Computed values

compound & symmetry & case & method & result & experimental value \\
\hline
niobium palladium sulfide (NbPdS₂) & R-3m, No. 166 & - & AM05 & density of states N(E) averaged over approximately E_F ± 0.2 eV 0.298 states/eV per atom; mean Fermi velocity ⟨v_F⟩ 4.985 10⁵ m/s & - \\
Ag-Ni-Al compound AgNi₃Al₄ & Cmmm, No. 65 & - & WC & density of states N(E) averaged over approximately E_F ± 0.2 eV 0.327 states/eV per atom & - \\
Ca-Ag compound CaAg₅ & F-43m, No. 216 & - & r2SCAN meta-GGA & density of states N(E) averaged over approximately E_F ± 0.2 eV 0.415 states/eV per atom; isotropically averaged Drude plasma energy 5.904 eV; directionally averaged resistivity–mean free path product 12.77 10⁻¹⁶ Ω m² & - \\
iron monoboride & Cmcm, No. 63 & - & r²SCAN+rVV10 & density of states N(E) averaged over approximately E_F ± 0.2 eV 0.469 states/eV per atom; mean Fermi velocity ⟨v_F⟩ 3.924 10⁵ m/s; DOS spin polarization near E_F -48.38 %; maximum site-projected spin moment 2.024 Bohr magnetons & FeB (Pnma): ordered moment = 1.1 μB (for Fe, 4 K, magnetisation) \\
magnesium zirconium germanide (MgZr₂Ge) & P4/mmm, No. 123 & - & SG4 & density of states N(E) averaged over approximately E_F ± 0.2 eV 0.822 states/eV per atom; mean Fermi velocity ⟨v_F⟩ 3.780 10⁵ m/s & - \\
W-Ta compound WTa & Fd-3m, No. 227 & - & HSE06 hybrid DFT & density of states N(E) averaged over approximately E_F ± 0.2 eV 0.643 states/eV per atom & - \\
Ti₂Pt₂NiCuAl₂ & P-4m2, No. 115 & - & MS-PBEl & density of states N(E) averaged over approximately E_F ± 0.2 eV 0.609 states/eV per atom & - \\
niobium zirconium carbide (NbZr₂C) & Cmcm, No. 63 & +3% biaxial strain in the (010) plane, other dimensions held & optB88-vdW & density of states N(E) averaged over approximately E_F ± 0.2 eV 0.968 states/eV per atom & - \\